{"formula": "ordered TiS0.5Se0.5Te", "sg": "Pm", "xc": "rVV10", "remark": "without LO-TO splitting", "highest Γ-point phonon frequency [cm⁻¹]": 320}
{"formula": "HfV2C2", "sg": "R-3m", "xc": "r2SCAN meta-GGA", "remark": "without LO-TO splitting", "highest Γ-point phonon frequency [cm⁻¹]": 624}
{"formula": "ordered Al0.75Ga0.25P0.5As0.5", "sg": "Amm2", "xc": "DFT (PBEsol)", "remark": "without LO-TO splitting", "highest Γ-point phonon frequency [cm⁻¹]": 418}
{"formula": "NbTiSi", "sg": "P-62m", "xc": "DFT (PBEsol)", "remark": "without LO-TO splitting", "highest Γ-point phonon frequency [cm⁻¹]": 488}
{"formula": "HgSbP", "sg": "Cm", "case": "-0.8% uniaxial strain along [010]", "xc": "r2SCAN+D3(BJ)", "remark": "without LO-TO splitting", "highest Γ-point phonon frequency [cm⁻¹]": 358}
{"formula": "Ba2IrO4", "sg": "I4/mmm", "case": "-0.5% biaxial strain in the (110) plane", "xc": "DFT (PBEsol)", "remark": "without LO-TO splitting", "highest Γ-point phonon frequency [cm⁻¹]": 597}
{"formula": "ZrSn2S6", "sg": "R-3", "xc": "HSE06+D3(BJ)", "remark": "without LO-TO splitting", "highest Γ-point phonon frequency [cm⁻¹]": 350}
{"formula": "CsRbSn2O3", "sg": "R-3m", "case": "at 3 GPa", "xc": "DFT (PBEsol)", "remark": "without LO-TO splitting", "highest Γ-point phonon frequency [cm⁻¹]": 704}
{"formula": "ordered Ga1.5Al0.5NAs", "sg": "Cm", "case": "on the lattice of Ga3AlN2P2", "xc": "r2SCAN meta-GGA", "remark": "without LO-TO splitting", "highest Γ-point phonon frequency [cm⁻¹]": 597}
{"formula": "LaAuCdGe2", "sg": "I-4m2", "xc": "MACE-MPA-0 (machine-learned potential)", "remark": "without LO-TO splitting", "highest Γ-point phonon frequency [cm⁻¹]": 222}
{"formula": "RuAg", "sg": "Pm-3m", "xc": "DFT (PBEsol)", "remark": "without LO-TO splitting", "highest Γ-point phonon frequency [cm⁻¹]": 228}
{"formula": "PbO2 (lead(IV) oxide)", "sg": "I4/m", "xc": "DFT (PBEsol)", "remark": "without LO-TO splitting", "highest Γ-point phonon frequency [cm⁻¹]": 604, "observed": "PbO2 (P42/mnm): highest zone-centre phonon = 653 cm⁻¹ (Raman)"}
{"formula": "scheelite calcium tungsten oxide", "case": "+3% uniaxial strain along [001]", "xc": "r2SCAN meta-GGA", "remark": "without LO-TO splitting", "highest Γ-point phonon frequency [cm⁻¹]": 924, "observed": "unstrained CaWO4 (scheelite, I41/a): highest zone-centre phonon = 912 cm⁻¹ (single crystal, Raman, Ag mode)"}
{"formula": "BeAg2GeTe4", "sg": "I-42m", "case": "on the lattice of BeAg2SnTe4", "xc": "PET-OMAD-S (machine-learned potential)", "remark": "without LO-TO splitting", "highest Γ-point phonon frequency [cm⁻¹]": 409}
{"formula": "BaSrCa2O2Se2", "sg": "P3m1", "case": "on the lattice of BaSrCa2O2S2", "xc": "HSE06 hybrid DFT", "remark": "without LO-TO splitting", "highest Γ-point phonon frequency [cm⁻¹]": 586}
{"formula": "BaSbAsO6", "sg": "P312", "case": "at 8 GPa", "xc": "HSE06 hybrid DFT", "remark": "without LO-TO splitting", "highest Γ-point phonon frequency [cm⁻¹]": 752}